Computed values

Crystal	Symmetry	Theory	Remark	Result	expt.
Rb₃AuSi₄	No. 59	HSE06 hybrid DFT	-	calculated direct gap Eg^dir 1.54 eV	-
diboron trioxide	No. 63	HSE06 hybrid DFT	-	calculated direct gap Eg^dir 7.62 eV	-
BaCu₂ThTe₄	No. 12	HSEsol	-	calculated direct gap Eg^dir 1.20 eV; calculated density 6.79 g/cm^3; decomposition energy (negative if stable) -1 meV/atom	-
Tl2IBr	Fm-3m	HSE06 hybrid DFT	-	calculated direct gap Eg^dir 2.35 eV	-
trisodium orthovanadate	No. 31	HSE06 hybrid DFT	-	calculated direct gap Eg^dir 5.82 eV	-
K3NaZrO4	P-43m	HSE06 hybrid DFT	-	calculated direct gap Eg^dir 3.64 eV; calculated density 2.85 g/cm^3	-
TlCdHfF₇	No. 63	HSE06 hybrid DFT	-	calculated direct gap Eg^dir 6.36 eV	-
β-silver mercuric iodide	-	HSE06 hybrid DFT	-	calculated direct gap Eg^dir 2.21 eV; bandgap calculated with spin–orbit coupling (SOC) 1.90 eV	Ag2HgI4 (I-4): band gap = 2.45 eV (nanostructure, diffuse reflectance)
Ni(CN)₂	No. 42	r2SCAN meta-GGA	-	calculated direct gap Eg^dir 2.33 eV	Ni(CN)2 (I41/amd): band gap = 2.0 eV (powder, diffuse reflectance edge)
TlAlTe₂	No. 119	HSE06 hybrid DFT	-	calculated direct gap Eg^dir 1.71 eV	-
CaEr2Se4	P2/m	HSE06 hybrid DFT	4f levels left out	calculated direct gap Eg^dir 1.87 eV	-
Zn₂(OH)₄·5H₂O	No. 5	r²SCAN+rVV10	-	calculated direct gap Eg^dir 3.96 eV	-